Calculated properties

fluorite titanium dioxide, at p = 6 GPa / MACE-MPA-0+D3(BJ) (machine-learned potential) / volume per atom: 9.0 Å³ per atom [expt.: TiO2 (P42/mnm) at ambient pressure: volume = 10.39 Å³/atom (diffraction)]
ordered W0.25Mo0.75Te2 in No. 6, (001) in-plane biaxial strain of -1.5% / PBE+D3(BJ) / volume per atom: 23.9 Å³ per atom
ordered Mg0.5Cd0.5Se in No. 156 / PET-OMAD-S (machine-learned potential) / volume per atom: 27.2 Å³ per atom
Fe1 Mn1 Ni1 Pt1 in No. 47, [100] axis strained uniaxially by +2.4% / SevenNet-l3i5 (machine-learned potential) / volume per atom: 12.7 Å³ per atom
Hf1 S3 Te1 W1 in No. 156 / r2SCAN+D3(BJ) / volume per atom: 21.8 Å³ per atom
InScN2 in P3m1, +1% uniaxial strain along [1-100] / rev-vdW-DF2 / volume per atom: 15.3 Å³ per atom
FeAs2 in Pnnm / LDA / volume per atom: 14.4 Å³ per atom [expt.: volume = 15.19 Å³/atom (diffraction)]
Ba2ZrTiO6 in P4/mmm, +2% uniaxial strain along [110] / rigid-ion Morse (force field) / volume per atom: 14.0 Å³ per atom